Calculated properties

Formula & Space group & System & Theory & Result & experimental value \\
\hline
BiOBr & - & point defect Sn$_{Bi}$ in a sheet, 1 of 8 replaced & PBEsol & lattice constant a 3.875 Å; height between the outermost atoms 5.663 Å; mean distance from the doped site to its 4 nearest neighbours 2.199 Å; change in area per atom -0.856 % & - \\
Ni2GeSi & Pmm2 & - & PBEsol & lattice constant a 3.158 Å; lattice constant b 3.223 Å; lattice constant c 4.756 Å; density 7.482 g/cm³; mean distance to the nearest neighbour 2.343 Å; shortest distance between two atoms 2.313 Å & - \\
InSn & C2/m & - & PBE & lattice constant a 6.702 Å; lattice constant b 5.632 Å; lattice constant c 6.502 Å; density 6.946 g/cm³; mean distance to the nearest neighbour 3.033 Å; β of the conventional cell 114.5 ° & - \\
Li$_2$MgBi & #123 & point defect In$_{Bi}$, 1 of 8 replaced & r2SCAN & lattice constant a 4.357 Å; lattice constant c 4.382 Å; mean distance from the doped site to its 12 nearest neighbours 3.091 Å; change in volume per atom -0.462 % & - \\
BeLa3PS4 & P-43m & Ag substituting for Be, 1 in 4 & PBEsol & lattice constant a 6.115 Å; mean distance from the doped site to its 4 nearest neighbours 2.393 Å; change in volume per atom 2.071 % & - \\
Pb2TiRuO6 & I4/m & - & PBEsol & lattice constant a 5.535 Å; lattice constant c 7.879 Å & - \\
PdAu & #166 & +1% in-plane biaxial strain, (0001)-oriented (pseudocubic {111}) & PBEsol & lattice constant a 2.846 Å; lattice constant c 13.59 Å & - \\
CuSn$_5$O$_6$ & #99 & - & rev-vdW-DF2 & lattice constant a 3.842 Å; lattice constant c 13.93 Å & - \\
RhNiAs & #129 & - & PBEsol & lattice constant a 3.557 Å; lattice constant c 6.108 Å; density 10.17 g/cm³; mean distance to the nearest neighbour 2.354 Å; shortest distance between two atoms 2.351 Å & a = 3.55, c = 6.157 Å (powder X-ray diffraction), density 10.09 g/cm³ (zaccariniite, Cu2Sb type, synthetic, directly measured) \\
InTaO$_4$ & #65 & point defect Ge$_{In}$, 1-in-4 doping, with +2% equibiaxial strain parallel to (100), a {110} plane of the underlying tetragonal lattice & PBE & lattice constant a 6.725 Å; lattice constant b 7.239 Å; lattice constant c 3.229 Å; mean distance from the doped site to its 6 nearest neighbours 2.127 Å; change in volume per atom -0.844 % & - \\
ZrTi$_3$N$_4$ & #12 & - & PBEsol & lattice constant a 10.08 Å; lattice constant b 3.041 Å; lattice constant c 5.289 Å; density 6.052 g/cm³; mean distance to the nearest neighbour 2.097 Å; β of the conventional cell 99.97 ° & - \\
L11 NiCu & R-3m & Au substituting for Cu, 12.5% Au & PBEsol & lattice constant a 2.508 Å; lattice constant c 12.33 Å; mean distance from the doped site to its 12 nearest neighbours 2.538 Å; change in volume per atom 3.837 % & - \\
CdO & Fm-3m & - & PBE & lattice constant a 4.783 Å; density 7.796 g/cm³; mean distance to the nearest neighbour 2.391 Å; shortest distance between two atoms 2.391 Å & a = 4.697 Å (diffraction), density 8.15 g/cm³ (rock-salt) \\
Pd$_5$Al$_3$ & #55 & - & PBEsol & lattice constant a 5.358 Å; lattice constant b 10.50 Å; lattice constant c 4.015 Å & a = 5.35, b = 10.41, c = 4.03 Å (diffraction, on the paper's own axes) \\
Hg$_2$GeSe$_4$ & #5 & - & r2SCAN & lattice constant a 8.152 Å; lattice constant b 11.48 Å; lattice constant c 5.763 Å; density 6.874 g/cm³; mean distance to the nearest neighbour 2.471 Å; mean distance from Ge to its 4 nearest neighbours 2.381 Å & Hg2GeSe4 (low-temperature tetragonal, I-4): density 7.241 g/cm³ (150 K, calculated from lattice parameters, X-ray) \\
PbSi$_3$ & #160 & point defect P$_{Si}$ (next to 3 Pb and 1 Si), 1 of 21 replaced & PBEsol & lattice constant a 4.074 Å; lattice constant c 20.23 Å; mean distance from the doped site to its 4 nearest neighbours 2.534 Å; change in volume per atom -0.270 % & - \\